| Compound | Space group | Case | Theory | Remark | Highest Γ-point phonon frequency [cm⁻¹] | expt. |
|---|---|---|---|---|---|---|
| MgCdHg2S4 | Cm, no. 8 | - | MACE-MPA-0 (machine-learned potential) | without LO-TO splitting | 306 | - |
| NbNi2 | Cmcm, no. 63 | - | r²SCAN | without LO-TO splitting | 246 | - |
| diarsenic triselenide | C2/m, no. 12 | - | r²SCAN+D3(BJ) | without LO-TO splitting | 253 | - |
| ZrTiPd2Cu2In2 | P-4m2, no. 115 | - | MACE-MPA-0 (machine-learned potential) | without LO-TO splitting | 199 | - |
| HfNbCSb | P63mc, no. 186 | - | HSE | without LO-TO splitting | 598 | - |
| CuGaAl | P4/nmm, no. 129 | - | GGA-PBEsol | without LO-TO splitting | 308 | - |
| AlB2 | P6/mmm | - | DFT-LDA | without LO-TO splitting | 1003 | highest zone-centre phonon 980 cm⁻¹ (hexagonal AlB2-type, Raman scattering) |
| HfTiSi | P4/nmm | - | r²SCAN | without LO-TO splitting | 364 | - |
| Cd2Zn3Se2Te3 | R3m, no. 160 | - | PET-MAD-S 1.6 (machine-learned potential) | without LO-TO splitting | 225 | - |
| Pb2SnGeP4 | I-4, no. 82 | at the lattice parameters of Cd2SnGeP4 | PET-MAD-S 1.6 (machine-learned potential) | without LO-TO splitting | 402 | - |
| TiIrBi | F-43m, no. 216 | external pressure of 2 GPa | HSE | without LO-TO splitting | 215 | - |
| Ti2MoC | C2/m, no. 12 | - | HISS | without LO-TO splitting | 659 | - |
| scheelite-type scandium orthovanadate | - | - | HSE | without LO-TO splitting | 868 | highest zone-centre phonon 826.1 cm⁻¹ (powder, Raman) |
| PbGe2SeTe2 | P3m1, no. 156 | - | rVV10 | without LO-TO splitting | 165 | - |
| W3RuN4 | P3m1 | - | PET-OMat-S (machine-learned potential) | without LO-TO splitting | 706 | - |
| Ga3Al2As3P2 | Cm, no. 8 | +1.5% shear deformation between [001] and [010] | MACE-MPA-0 (machine-learned potential) | without LO-TO splitting | 410 | - |